According to PET-MAD-S 1.6+D3(BJ) (machine-learned potential), 1T-hafnium(IV) selenide (No. 164) (+0.8% uniaxial strain along [1-100]) has a minimum optical phonon frequency ω<sub>min</sub> at the Γ point (imaginary modes negative) of 110.5 1/cm.
At the DFT (PBEsol) level, AuIn<sub>3</sub>As<sub>2</sub>Te<sub>2</sub> (No. 115) (at 8 GPa) shows a minimum optical phonon frequency ω<sub>min</sub> at the Γ point (imaginary modes negative) of -27.26 1/cm.
At the r2SCAN meta-GGA level, the lanthanum cobalt arsenide LaCoAs (No. 109) shows a minimum optical phonon frequency ω<sub>min</sub> at the Γ point (imaginary modes negative) of 85.97 1/cm.
At the r2SCAN meta-GGA level, ordered In<sub>0.25</sub>Al<sub>0.75</sub>Sb (No. 121) (+1% biaxial strain in the (100) plane) shows a minimum optical phonon frequency ω<sub>min</sub> at the Γ point (imaginary modes negative) of 60.81 1/cm, a direction-averaged optical dielectric constant of 11.22 and a zero-frequency electronic refractive index (directional average) of 3.349.
According to r2SCAN meta-GGA, Mg<sub>2</sub>Pb<sub>3</sub>S<sub>3</sub>Se<sub>2</sub> (No. 166) (-2% biaxial strain in the (10-10) plane) has a minimum optical phonon frequency ω<sub>min</sub> at the Γ point (imaginary modes negative) of 34.84 1/cm.
According to r2SCAN meta-GGA, BaMg<sub>2</sub>SeS<sub>2</sub> (No. 71) has a minimum optical phonon frequency ω<sub>min</sub> at the Γ point (imaginary modes negative) of 53.61 1/cm, a direction-averaged optical dielectric constant of 4.827 and a zero-frequency electronic refractive index (directional average) of 2.197.
At the r2SCAN meta-GGA level, Mg<sub>8</sub>Cu<sub>2</sub>AlZn intermetallic (No. 89) (+1% uniaxial strain along [001], other dimensions held) shows a minimum optical phonon frequency ω<sub>min</sub> at the Γ point (imaginary modes negative) of 102.6 1/cm.
According to r2SCAN+rVV10, ordered Sn<sub>0.25</sub>Ge<sub>0.75</sub>Te (No. 156) has a minimum optical phonon frequency ω<sub>min</sub> at the Γ point (imaginary modes negative) of 41.53 1/cm.
According to DFT (PBEsol), Mn<sub>2</sub>FeAl intermetallic (No. 123) has a minimum optical phonon frequency ω<sub>min</sub> at the Γ point (imaginary modes negative) of 154.7 1/cm.
At the rVV10 level, Pb3Sb2S4Te2 (R-3m) shows a minimum optical phonon frequency ω<sub>min</sub> at the Γ point (imaginary modes negative) of 22.18 1/cm.
At the MACE-MPA-0 (machine-learned potential) level, TaRhIrAl intermetallic (No. 47) shows a minimum optical phonon frequency ω<sub>min</sub> at the Γ point (imaginary modes negative) of -33.42 1/cm.
According to DFT (PBEsol), the potassium barium molybdenum oxide K<sub>2</sub>BaMo<sub>2</sub>O<sub>8</sub> (No. 166) has a minimum optical phonon frequency ω<sub>min</sub> at the Γ point (imaginary modes negative) of -38.47 1/cm, a direction-averaged optical dielectric constant of 3.128, a zero-frequency electronic refractive index (directional average) of 1.769 and a birefringence n<sub>∥</sub> − n<sub>⊥</sub> relative to the optic axis of -0.063.
At the PET-OMat-S+D3(BJ) (machine-learned potential) level, monochlorogermane (GeH<sub>3</sub>Cl) (No. 36) (at 4.5 GPa) shows a minimum optical phonon frequency ω<sub>min</sub> at the Γ point (imaginary modes negative) of 56.30 1/cm.
At the DFT (PBEsol) level, the lead hafnium zirconium oxide Pb<sub>3</sub>Hf<sub>2</sub>ZrO<sub>9</sub> (No. 156) shows a minimum optical phonon frequency ω<sub>min</sub> at the Γ point (imaginary modes negative) of 30.50 1/cm, a direction-averaged optical dielectric constant of 5.945, a zero-frequency electronic refractive index (directional average) of 2.438 and a birefringence n<sub>∥</sub> − n<sub>⊥</sub> relative to the optic axis of -0.050.
According to HSE06 hybrid DFT, the copper zinc germanide CuZn<sub>2</sub>Ge (No. 194) has a minimum optical phonon frequency ω<sub>min</sub> at the Γ point (imaginary modes negative) of 41.94 1/cm.
At the r2SCAN meta-GGA level, ZrAuGa<sub>2</sub> intermetallic (No. 123) (at 1.5 GPa) shows a minimum optical phonon frequency ω<sub>min</sub> at the Γ point (imaginary modes negative) of 63.18 1/cm.
According to PET-OMat-S (machine-learned potential), double perovskite tricalcium tungstate has a minimum optical phonon frequency ω<sub>min</sub> at the Γ point (imaginary modes negative) of 78.89 1/cm.
At the SevenNet-0 (machine-learned potential) level, ordered MgS<sub>0.25</sub>Se<sub>0.75</sub> (No. 47) shows a minimum optical phonon frequency ω<sub>min</sub> at the Γ point (imaginary modes negative) of 79.10 1/cm.
According to PET-OMat-S (machine-learned potential), FeAu<sub>3</sub> intermetallic (No. 59) (on the lattice of TaAu3) has a minimum optical phonon frequency ω<sub>min</sub> at the Γ point (imaginary modes negative) of 42.51 1/cm.
At the HSE06+D3(BJ) level, the titanium tin selenide Ti<sub>2</sub>SnSe<sub>6</sub> (No. 164) shows a minimum optical phonon frequency ω<sub>min</sub> at the Γ point (imaginary modes negative) of 25.83 1/cm.
At the MACE-MPA-0+D3(BJ) (machine-learned potential) level, the calcium hafnium nitride CaHfN<sub>2</sub> (No. 122) (remark: doubtful: it relaxed to a cell whose proportions differ from the given one's by over 8%) shows a minimum optical phonon frequency ω<sub>min</sub> at the Γ point (imaginary modes negative) of 145.0 1/cm.
At the DFT (PBEsol) level, InGa<sub>5</sub>BP<sub>7</sub> (No. 160) (on the lattice of InGa5BAs7) shows a minimum optical phonon frequency ω<sub>min</sub> at the Γ point (imaginary modes negative) of 41.50 1/cm.
At the HSE06 hybrid DFT level, Pt<sub>3</sub>Ni<sub>2</sub>Au intermetallic (No. 123) (at 10 GPa) (remark: doubtful) shows a minimum optical phonon frequency ω<sub>min</sub> at the Γ point (imaginary modes negative) of -302.3 1/cm.
According to DFT (PBEsol), MgLa2SnO6 (R-3) has a minimum optical phonon frequency ω<sub>min</sub> at the Γ point (imaginary modes negative) of -51.06 1/cm, a direction-averaged optical dielectric constant of 4.682, a zero-frequency electronic refractive index (directional average) of 2.164 and a birefringence n<sub>∥</sub> − n<sub>⊥</sub> relative to the optic axis of -0.082.
According to r2SCAN meta-GGA, ordered In<sub>0.2</sub>Ga<sub>0.8</sub>N (No. 82) has a minimum optical phonon frequency ω<sub>min</sub> at the Γ point (imaginary modes negative) of 160.5 1/cm, an orientation-averaged phonon thermal conductivity at room temperature of 80.50 W/m·K, a lattice contribution to the thermal conductivity normal to the c axis at room temperature of 81.10 W/m·K, a lattice thermal conductivity parallel to c (300 K) of 79.31 W/m·K and an isotropic average of the lattice thermal conductivity tensor at room temperature in the absence of isotopic disorder of 89.80 W/m·K. In experiments on In0.2Ga0.8N (alloy, P63mc), the thermal conductivity is 4.7 W/(m K) (film, doped, 125 nm, along c, 295 K, time-domain thermoreflectance).
According to SevenNet-0 (machine-learned potential), WFe3Si2 (P4/mmm) (+0.75% uniaxial strain along [100]) has a minimum optical phonon frequency ω<sub>min</sub> at the Γ point (imaginary modes negative) of 97.98 1/cm.
At the HSE06 hybrid DFT level, the cesium lithium cadmium fluoride CsLiCdF<sub>6</sub> (No. 149) shows a minimum optical phonon frequency ω<sub>min</sub> at the Γ point (imaginary modes negative) of -344.4 1/cm.
At the r2SCAN+D3(BJ) level, YInGaAlSb<sub>4</sub> (No. 6) shows a minimum optical phonon frequency ω<sub>min</sub> at the Γ point (imaginary modes negative) of 17.94 1/cm.
According to r2SCAN meta-GGA, Ru2CuAl3 (P4/mmm) has a minimum optical phonon frequency ω<sub>min</sub> at the Γ point (imaginary modes negative) of 120.1 1/cm.
At the DFT-LDA level, α-SnSe (Pnma) shows a minimum optical phonon frequency ω<sub>min</sub> at the Γ point (imaginary modes negative) of 31.62 1/cm.
According to r2SCAN meta-GGA, the gold aluminum selenide AuAlSe<sub>2</sub> (No. 122) (on the lattice of AgAlSe2) has a minimum optical phonon frequency ω<sub>min</sub> at the Γ point (imaginary modes negative) of -32.56 1/cm.
According to SOGGA, potassium lanthanum sulfide (KLaS<sub>2</sub>) (No. 166) (-3% uniaxial strain along [1-100]) has a minimum optical phonon frequency ω<sub>min</sub> at the Γ point (imaginary modes negative) of 96.57 1/cm.